DFT results

Al4CuRu (No. 166), (11-20) surface plane, 4.0 Å slab
functional: LDA
density of states within about 0.2 eV of the Fermi energy: 0.700 states/eV per atom

InBi (indium bismuthide) (No. 129), tin replacing bismuth, with 25% tin
functional: PBEsol
density of states within about 0.4 eV of the Fermi energy: 0.446 states/eV per atom

CoNiSi4 (No. 12), (100) surface plane, 12.4 Å slab
functional: PBE
density of states within about 0.2 eV of the Fermi energy: 0.268 states/eV per atom

SSeW (No. 160), sheet, layer count 2
functional: HSE06@PBE
calculated band gap Eg: 1.56 eV
experimental value: SSeW (R3m): optical gap 1.77 eV (film, 1 layer, 295 K, micro-photoluminescence peak)

germanium-III, (001) surface plane, H-terminated 8.9 Å slab
functional: HSE06
calculated band gap Eg: 1.89 eV

B2Ga2InP5 (No. 119), (100) surface plane, 7.2 Å slab
functional: PBEsol
average nearest-neighbor distance: 2.136 Å
geometric slab thickness excluding atomic radii: 6.353 Å
shortest nearest-neighbor distance: 1.916 Å

Al2GaP3, (010) film, approx. thickness: 12 Å, orientation: {110} (parent cubic basis), substitution: N for outermost P
functional: PBEsol
average nearest-neighbor distance: 2.164 Å
separation of the outermost nuclei along the surface normal: 8.464 Å
nearest-neighbour distance from a substitution site to the rest of the slab: 1.954 Å

HfO6SnSr2 (No. 87), (100) surface plane, 8.5 Å slab
functional: LDA
average nearest-neighbor distance: 2.085 Å
geometric slab thickness excluding atomic radii: 7.658 Å
shortest nearest-neighbor distance: 1.911 Å

ordered Sn0.5Ge0.5Bi2Te4 (No. 12), sheet, layer number N = 1
functional: rev-vdW-DF2
formation energy: -0.17 eV atom⁻¹

cubic Laves phase cerium dialuminide, zirconium replacing cerium, with 25% zirconium
functional: PBE
density of states within about 0.4 eV of the Fermi energy: 1.508 states/eV per atom
electron spin polarization in an energy window around EF: 40.62 %
cell spin magnetic moment: 2.625 μB
maximum site-projected spin moment: 0.787 μB

perovskite yttrium chromite
functional: MACE-MPA-0 (machine-learned potential)
remark: not the ground state
cell volume per atom: 11.5 Å³/atom

Pd2Si (P-62m)
functional: PBEsol
lattice parameter along the a axis: 6.468 Å
lattice constant c: 3.449 Å
ρ_calc: 9.606 g/cm³
average nearest-neighbor distance: 2.455 Å
shortest nearest-neighbor distance: 2.406 Å
experimental value: a = 6.49, c = 3.45 Å (C22 type), density 9.6 g/cm³

HfPtSe2Te2, neutral Te vacancy (next to 1 Hf and 2 Pt) in a sheet, 36-atom cell
functional: PBEsol
remark: doubtful
work function Φ: 4.77 eV

F3LiNa2 (No. 164), (10-10) surface plane, 11.0 Å slab
functional: WC
electron affinity χ: 0.98 eV

C3Ge5 (No. 215)
functional: LAK
remark: doubtful: it includes the strain energy of another functional's geometry
formation energy: 0.61 eV atom⁻¹

GeSi2N4 (I-42d), V substituting for Ge, 1 in 4
functional: PBE
lattice parameter along the a axis: 6.595 Å
lattice constant c: 6.700 Å
average of the 4 shortest interatomic distances from the doping site: 1.886 Å
relative change in volume per atom: 0.673 %